First-principles data

- 8H-SiC [P63mc], +0.8% biaxial strain in the (0001) plane: GGA-PBE electron band mass 0.39 m_0 [lab value: unstrained SiC (α, P63mc): electron mass 0.6 m_e (averaged effective mass)]
- trigonal GeBi<sub>4</sub>Te<sub>7</sub> [P-3m1]: GGA-PBE calculated minimum vertical band gap 0.424 eV [lab value: band gap 0.21 eV (powder, temperature dependence of resistivity in the intrinsic region)]
- hcp Al, at 4.5 GPa: r²SCAN DOS within ~0.2 eV of E<sub>F</sub> 0.376 states/eV per atom, ⟨v<sub>F</sub>⟩ 14.93 10⁵ m/s
- monoclinic Li<sub>3</sub>AuB<sub>4</sub>C<sub>4</sub> [P2/m]: DFT-LDA DOS within ~0.4 eV of E<sub>F</sub> 0.079 states/eV per atom
- monoclinic Mg<sub>5</sub>ZnO<sub>6</sub> [C2/m], -0.75% biaxial strain in the (010) plane: SevenNet-l3i5 (machine-learned potential) energy relative to the unstrained structure 1.064 meV atom⁻¹, mean in-plane stress (negative in compression) -2.368 GPa
- orthorhombic SrNi<sub>2</sub>PbO<sub>6</sub> [Amm2]: r²SCAN maximum local spin moment 0.960 μ_B
- rhombohedral NaHF<sub>2</sub> [R-3m]: GGA-PBEsol static dielectric constant 4.3
- SiO2 [C2221], -2% biaxial strain in the (001) plane: WC calculated bandgap energy 5.83 eV [lab value: unstrained SiO2 (amorphous, fused silica): band gap 9.0 eV (298 K)]
- orthorhombic MnRu<sub>2</sub>Co [Imm2]: GGA-PBE magnetic moment 1.14 μ_B/atom
- SnGeO4 [Cmmm], +2% biaxial strain in the (001) plane: rigid-ion Morse (force field) volume 10.9 Å^3/atom
- hexagonal La<sub>2</sub>O<sub>2</sub>S, -0.75% biaxial strain in the (0001) plane: GGA-PBE energy relative to the unstrained structure 1.381 meV atom⁻¹, mean in-plane stress (negative in compression) -1.367 GPa
- Mo3Si5C8 [P3m1], -0.75% biaxial strain in the (0001) plane: DFT-LDA volume 10.9 Å^3/atom
- MnSiN2 [Pna21], +3.6% biaxial strain in the (001) plane, other dimensions held: GGA-PBEsol magnetic moment 0.00 μ_B/atom
- trigonal Cu<sub>2</sub>ZnHfO<sub>4</sub> [P-3m1]: MACE-MPA-0 (machine-learned potential) VRH shear modulus G 17.58 GPa, aggregate Young's modulus Y (VRH) 50.63 GPa, c<sub>11</sub> 182.9 GPa, c<sub>12</sub> 90.39 GPa, c<sub>13</sub> 120.8 GPa, c<sub>33</sub> 299.6 GPa
- WC-type VN [P-6m2], +3% uniaxial strain along [1-100]: rSCAN calculated bandgap energy 0.00 eV [lab value: unstrained VN (NaCl type, Fm-3m): band gap 0 eV (a metal, no gap)]
- cubic BN: GW (G0W0 from LDA) calculated minimum vertical band gap 10.96 eV [lab value: BN (hexagonal (h-BN), P63/mmc): smallest direct gap 6.4 eV (film, 300 K, photocurrent spectroscopy)]
- monoclinic SnGeSSe [P2<sub>1</sub>/m], -1.5% biaxial strain in the (001) plane, other dimensions held: HSE06@PBE calculated bandgap energy 0.69 eV
- Ba5Ni2V3O14 [P-3m1]: PBE+U cell parameter a 5.852 Å, length of lattice vector c 12.13 Å
- KTiOTe [Pmm2], -2% biaxial strain in the (010) plane: GGA-PBE magnetic moment 0.28 μ_B/atom
- AuBr, sheet: GGA-PBEsol ionization potential 5.88 eV
- zinc-blende AlAs, -1.5% biaxial strain in the (110) plane: GW (G0W0 from LDA) calculated minimum vertical band gap 2.606 eV [lab value: unstrained AlAs (zincblende, F-43m): smallest direct gap 3.14 eV (300 K, transmission)]
- wurtzite AlN: GGA-PBE (remark: without LO-TO splitting) highest optical phonon frequency at Γ 708 cm^-1 [lab value: AlN (F-43m): highest zone-centre phonon 646 cm⁻¹ (film, infrared spectroscopic ellipsometry)]
- hexagonal HfMnGe [P-62m], +0.75% uniaxial strain along [0001]: GGA-PBEsol (remark: doubtful) DOS within ~0.2 eV of E<sub>F</sub> 0.865 states/eV per atom, spin polarisation in the vicinity of the Fermi level -18.62 %, maximum local spin moment 2.207 μ_B
- MnO2 [P42nm]: LAK electron band mass 1.26 m_0